MgZnO2 in R-3m, +1.2% uniaxial strain along [0001] / rigid-ion Morse (force field) / E_strained − E_unstrained 1.177 meV/atom / longitudinal stress in uniaxial tension (+) or compression (−) 3.409 GPa
triclinic Co2Zn3O5 in P-1 / r²SCAN / magnetic moment 0.00 μB/atom
orthorhombic TaMo in Cmmm, ε_biax = +2.25% in the (100) plane, all other strains zero / LDA / N(E) within ~0.2 eV of EF 0.771 states/eV per atom / Fermi velocity averaged over the Fermi surface 6.216 10⁵ m/s
monoclinic VWN in Cm / PET-MAD-S 1.6 (machine-learned potential) / compression modulus 287 GPa
hexagonal ordered W0.5Mo0.5Te2 in P-6m2 / rev-vdW-DF2 / C33 46.75 GPa / C44 20.83 GPa / Poisson's ratio (Voigt–Reuss–Hill average) 0.185
In4Ga4SSe7 in P3m1 / PBE+D3(BJ) / hole conductivity effective mass (directional harmonic mean) 0.165 m_e
monoclinic WTiO4 in P2_1/c, -2% strain applied along the [100] axis / GGA-PBE / lattice parameter a 5.494 Å / b lattice parameter 4.862 Å / lattice parameter c 5.591 Å / density 7.384 g cm⁻³ / average nearest-neighbor distance 1.986 Å / minimum distance from Ti to its nearest neighbors 2.007 Å
1T-HfSe2 in P-3m1, ε_biax = -3% in the (0001) plane, all other strains zero / PBE+D3(BJ) / lowest q = 0 optical phonon frequency ν_opt (minus sign if imaginary) 113.3 cm^-1
tetragonal AsF5 in I4/m, pressure: 2 GPa / PBE+D3(BJ) / lowest q = 0 optical phonon frequency ν_opt (minus sign if imaginary) -90.09 cm^-1 / average high-frequency dielectric constant 2.308 / orientationally averaged refractive index in the long-wavelength limit 1.519 / refractive index difference ne − no 0.086
hexagonal Na3Sb, under biaxial strain of +0.8% in the (0001) plane / GGA-PBEsol / (0001) out-of-plane strain -0.149 %
trigonal Pb2Si4CGe5 in P3m1 / PET-OMat-S (machine-learned potential) (remark: without LO-TO splitting) / highest-frequency Γ mode without LO–TO splitting 520 cm^-1
SnZnTe2, nanosheet, isotropic in-plane strain of +3% / GGA-PBE (remark: doubtful) / electron affinity (EA) 4.77 eV
monoclinic CoPd2NiGe4 in Pm / r2SCAN+rVV10 / N(E) within ~0.2 eV of EF 0.300 states/eV per atom
trigonal MgZnAsI in P3m1 / GGA-PBEsol / lowest q = 0 optical phonon frequency ν_opt (minus sign if imaginary) 42.33 cm^-1
trigonal In2GaP3 in P3m1, -0.75% strain applied along the [0001] axis / GGA-PBEsol / average strain perpendicular to the loading direction 0.179 %
tetragonal BaSrTi2O6 in I4mm, under biaxial strain of -2% in the (100) plane / GGA-PBEsol / cell volume per atom 12.0 Å³/atom
cubic TiCo in Pm-3m / WC / magnetic moment 0.34 μB/atom
rhombohedral MgBi2TiO6 in R-3 / GGA-PBEsol / cell volume per atom 12.2 Å³/atom
cubic AlN in F-43m, under biaxial strain of -2% in the (111) plane / PW91 / hole conductivity effective mass (directional harmonic mean) 0.682 m_e / E_strained − E_unstrained 13.63 meV/atom / ⟨σ∥⟩ (tension positive) -10.47 GPa
hexagonal diamond Si in P63/mmc / GW (G0W0 from PBE) / calculated energy band gap 0.94 eV [measured: band gap = 1.2 eV (4-layer polytype, optical transmission)]
Zn2SeTe in P-4m2, -0.5% biaxial strain in the (100) plane / RPBE / E_strained − E_unstrained 0.547 meV/atom / ⟨σ∥⟩ (tension positive) -0.456 GPa
MoReS4, nanosheet, constrained to the MoReSe4 lattice / r²SCAN / N(E) within ~0.2 eV of EF 0.409 states/eV per atom
InOBr in Pmmn, +4.5% uniaxial strain along [010] / LDA / calculated smallest direct gap 1.794 eV
orthorhombic ScTaO4 in Cmc2_1 / GGA-PBE / ΔHf -3.07 eV/atom
stannite Ag2ZnSnS4, under biaxial strain of +1.5% in the (110) plane / GGA-PBEsol / lattice parameter a 5.475 Å / lattice parameter c 12.06 Å / density 4.853 g cm⁻³ / average nearest-neighbor distance 2.401 Å / minimum distance from Zn to its nearest neighbors 2.344 Å / distance from Zn to its farthest first-shell neighbor 2.365 Å [measured: unstrained Ag2ZnSnS4 (pirquitasite, I-4): density = 4.822 g/cm³ (calculated from X-ray cell, X-ray diffraction); unstrained Ag2ZnSnS4 (pirquitasite, stannite type, I-42m): a = 5.786, c = 10.829 Å]
TaNbC2 in C2/m / rSCAN / N(E) within ~0.2 eV of EF 0.342 states/eV per atom
trigonal GeSi5 in P3m1, pressure: 2 GPa / PET-MAD-S 1.6 (machine-learned potential) / lowest q = 0 optical phonon frequency ν_opt (minus sign if imaginary) 57.76 cm^-1
trigonal TiSnS3Te in P3m1, under biaxial strain of -0.5% in the (0001) plane / PBE+D3(BJ) / (0001) out-of-plane strain 0.316 %
trigonal TiSn2S6 in P-3m1 / PET-MAD-S 1.6 (machine-learned potential) (remark: doubtful: it includes the strain energy of another functional's geometry) / ΔHf -0.82 eV/atom
trigonal YbMg2Sb2 in P-3m1, under biaxial strain of -1.5% in the (0001) plane / PET-OMat-S (machine-learned potential) (remark: doubtful: it relaxed to a cell whose proportions differ from the given one's by over 8%) / lowest q = 0 optical phonon frequency ν_opt (minus sign if imaginary) 86.00 cm^-1
monoclinic ordered NiGe0.25Si0.75 in Pm, under biaxial strain of +0.8% in the (001) plane / GGA-PBE / lattice parameter a 5.292 Å / b lattice parameter 3.402 Å / lattice parameter c 5.644 Å / density 6.401 g cm⁻³ / average nearest-neighbor distance 2.309 Å / minimum distance from Si to its nearest neighbors 2.286 Å
hexagonal-diamond Ge in P63/mmc / GGA-PBEsol / lattice parameter a 3.999 Å / lattice parameter c 6.585 Å / density 5.291 g cm⁻³ / average nearest-neighbor distance 2.452 Å [measured: Ge (P63/mmc): a = 3.986, c = 6.577 Å (nanostructure, synchrotron X-ray diffraction); Ge (α, Fd-3m): density = 5.32 g/cm³]